{"formula": "lakargiite (CaZrO₃)", "expt.": "volume = 12.87 Å³/atom (diffraction)", "xc": "rigid-ion Morse (force field)", "V/N [A^3/atom]": 12.9}
{"formula": "orthorhombic nickel gallium selenide NiGaSe₂", "sg": "Pmn2₁", "xc": "DFT (r2SCAN)", "V/N [A^3/atom]": 20.9}
{"formula": "tetragonal Zr-Pd-In compound Zr₄Pd₅In", "sg": "P4/mmm", "xc": "hybrid DFT (HSE06)", "V/N [A^3/atom]": 18.5}
{"formula": "orthorhombic Ga₄N₂PSb", "sg": "Amm2", "xc": "DFT (PBEsol)", "V/N [A^3/atom]": 17.1}
{"formula": "monoclinic C₅H₈Te₃", "sg": "C2/c", "case": "at 6 GPa", "xc": "rVV10", "V/N [A^3/atom]": 11.6}
{"formula": "monoclinic cadmium mercury zinc sulfide Cd₂Hg₃ZnS₆", "sg": "Cm", "case": "at 4 GPa", "xc": "DFT (PBEsol)", "V/N [A^3/atom]": 22.8}
{"formula": "Ta2MnCuPt12", "sg": "I4/mmm", "case": "+0.5% biaxial strain in the (001) plane", "xc": "DFT (PBEsol)", "V/N [A^3/atom]": 14.9}
{"formula": "monoclinic zirconium yttrium selenide Zr₂YSe₄", "sg": "P2/m", "xc": "MACE-MPA-0 (machine-learned potential)", "V/N [A^3/atom]": 24.9}
{"formula": "Mn3Ir", "sg": "P63/mmc", "case": "at 2 GPa", "xc": "DFT (PBEsol)", "V/N [A^3/atom]": 11.2}
{"formula": "monoclinic Tl₂TeS₄", "sg": "C2/m", "xc": "rev-vdW-DF2", "V/N [A^3/atom]": 26.5}
{"formula": "monoclinic C₅H₁₃Cl₃N₂Cd", "sg": "P2₁", "xc": "r2SCAN+D3(BJ)", "V/N [A^3/atom]": 11.3}
{"formula": "orthorhombic tantalum zirconium titanium nitride TaZr₂TiN₂", "sg": "Amm2", "xc": "DFT (r2SCAN)", "V/N [A^3/atom]": 14.5}